First-principles data

Within r2SCAN+SOC, a (001) film of NiSi (about 8 Å thick, with Pd for the outermost Ni) is found to have a density of states within about 0.2 eV of the Fermi level of 0.393 states/eV per atom. Ba2ZrSnO6 (space group P4/mmm) was studied in DFT-PBE, where its computed band gap equals 1.93 eV. In experiments on BaZr0.5Sn0.5O3 (alloy, Pm-3m), the band gap is 4.2 eV (UV-vis diffuse reflectance at room temperature). GaAlNAs (space group P3m1) was studied in DFT-PBEsol, where its formation energy equals -0.36 eV per atom. Within rigid-ion Morse (force field), the (0 0 1) facet of ordered Zr0.5Ti0.5O2 (space group P2/c) (5.1 Å thick layer) is found to have a surface energy of 1.44 J/m². Within MACE-MPA-0 (machine-learned potential), MgTaNbO6 (space group P-42_1m) is found to have a formation energy of -2.91 eV per atom. Within DFT-PBE, the (001) surface of rock-salt ScSb (space group Fm-3m) (11.8 Å film) is found to have a work function of 4.31 eV. Within DFT (r2SCAN), a substitutional hafnium impurity at the titanium site (Hf_Ti) (next to 10 Si) in ordered TiGe0.25Si1.75 (space group C2) (25% Hf-doped) is found to have a density of states within about 0.4 eV of the Fermi level of 0.330 states/eV per atom. Within DFT-PBEsol, Si3C5 (space group P-43m) is found to have a shear modulus (Hill average) of 218.9 GPa, a Young's modulus (Hill average) of 508.2 GPa, a Poisson's ratio (Hill average) of 0.161, a Vickers hardness (empirical estimate) of 33.06 GPa, a longitudinal speed of sound in a polycrystal of 12.85 km/s and a transverse speed of sound in a polycrystal of 8.171 km/s.